At the DFT-r2SCAN level, In3SbSeS [Cmcm] shows a ρ_calc of 6.292 g cm⁻³, an average nearest-neighbour interatomic distance of 2.761 angstrom, a lattice parameter a of 5.928 angstrom, a cell parameter along the b axis of 17.32 angstrom, a lattice parameter c of 5.935 angstrom and a mean nearest-neighbour (NN) distance of selenium for a coordination number of 6 of 2.964 angstrom.
At the r2SCAN+D3(BJ)-ATM level, Zn3S2Se [P63mc] shows a volume per atom of 20 Å^3/atom.
At the r2SCAN+D3(BJ) level, Ga4Al4TeSe7 [P3m1] (+2% uniaxial strain along [11-20], other dimensions held) shows a frequency of the lowest Γ-point optical mode (negative values denote imaginary frequencies) of 11.99 cm-1.
According to PBEsol+D3(BJ), HgTl2PbBr4 [C2/m] has a me* of 0.32 m_0.
At the DFT-PBEsol level, Sc4GeO8 [C2/m] shows a Hill shear modulus of 55.77 GPa, a Hill Young's modulus EH of 146.6 GPa, an ω_max(Γ) of the simulation cell of 699.8 cm-1, a νH of 0.314, a longitudinal acoustic velocity (polycrystalline average) of 7.084 km s⁻¹ and a polycrystalline transverse sound velocity of 3.686 km s⁻¹.
At the MACE-MPA-0 (machine-learned potential) level, Ti3Zn2In [P4/mmm] shows a formation energy of -0.2 eV/atom.
At the rVV10 level, C2BiSbO6 [R3m] shows a me* of 0.39 m_0.
At the DFT-PBEsol level, Be2ZnSe3 [Cc] (+1.2% biaxial strain in the (001) plane) shows an εs of 9.
According to DFT-PBEsol, FeMn4 [I4/m] (remark: not the ground state; doubtful) has a ρ_calc of 8.927 g cm⁻³, an average nearest-neighbour interatomic distance of 2.411 angstrom, a lattice parameter a of 5.454 angstrom, a lattice parameter c of 3.446 angstrom and an average Mn-site bond length (12 nearest neighbors) of 2.440 angstrom.
At the AM05 level, Mg2AgGaTe4 [I-42m] shows a volume per atom of 32 Å^3/atom.
At the DFT-r2SCAN level, TlSbTeO6 [P312] (+2% biaxial strain in the (0001) plane) shows a computed smallest valence-to-conduction band gap at the same k-point of 2.076 eV.
At the vdW-DF3-opt2 level, V4C [I41/amd] (remark: doubtful: it includes the strain energy of another functional's geometry) shows a formation energy of -0.2 eV/atom.
According to DFT-PBEsol, Be2Cd2S3Se [P3m1] has a C13 of 44.64 GPa, a C33 of 168.3 GPa, a C44 of 24.29 GPa, a νH of 0.320, a longitudinal acoustic velocity (polycrystalline average) of 4.835 km s⁻¹ and a polycrystalline transverse sound velocity of 2.490 km s⁻¹.
At the DFT-r2SCAN level, YTlSSe [P-6m2] (-3.6% uniaxial strain along [0001], other dimensions held) shows an εs of 19.
According to DFT-HSE06, Ba2ZrTiO6 [Fm-3m] has a computed E_gap of 3.9 eV. Experimentally, Ba2ZrTiO6 (alloy, Pm-3m) has a band gap of 3.3 eV (diffuse reflectance).
At the DFT-r2SCAN level, Mg5SSeTe3 [R3m] (-0.8% uniaxial strain along [0001]) shows a lattice parameter a of 4.387 angstrom, a lattice parameter c of 53.50 angstrom, a ρ_calc of 3.437 g cm⁻³, an average nearest-neighbour interatomic distance of 2.621 angstrom, a d_min(S–first shell) of 2.437 angstrom and a distance from sulfur to the furthest atom in its first coordination sphere of 2.603 angstrom.
At the DFT-PBEsol level, NaLiBe2Sb2 [P-3m1] (+3.6% uniaxial strain along [11-20], other dimensions held) shows a computed smallest valence-to-conduction band gap at the same k-point of 1.094 eV.
At the r2SCAN+D3(BJ) level, HfZrTiS6 [Cm] (-2.4% uniaxial strain along [010]) shows a lattice parameter a of 13.27 angstrom, a cell parameter along the b axis of 3.491 angstrom, a lattice parameter c of 8.494 angstrom, a ρ_calc of 4.458 g cm⁻³, an average nearest-neighbour interatomic distance of 2.476 angstrom and a d_min(Zr–first shell) of 2.530 angstrom.
At the AM05 level, PbHg4Se2Te3 [R3m] shows a formation energy of -0.2 eV/atom.
According to PET-MAD-S 1.6+D3(BJ) (machine-learned potential), alpha-PbO2-type germania (+0.75% biaxial strain in the (001) plane) has a volume per atom of 9 Å^3/atom. Measurements on unstrained GeO2 (P42/mnm) find a volume of 9.23 Å³/atom (diffraction).
At the HSE12s level, BaSrF2 [R-3m] (-1.5% biaxial strain in the (0001) plane) shows a computed E_gap of 0.0 eV.
At the HISS+SOC level, VHfCN [P4/nmm] shows a computed E_gap of 0.0 eV.
According to DFT-HSE06, K2ClBr [P4/mmm] has a volume per atom of 35 Å^3/atom.
According to DFT-HSE06, YZnIn2 [C2/m] has a DOS within ~0.4 eV of EF of 0.293 states/eV per atom.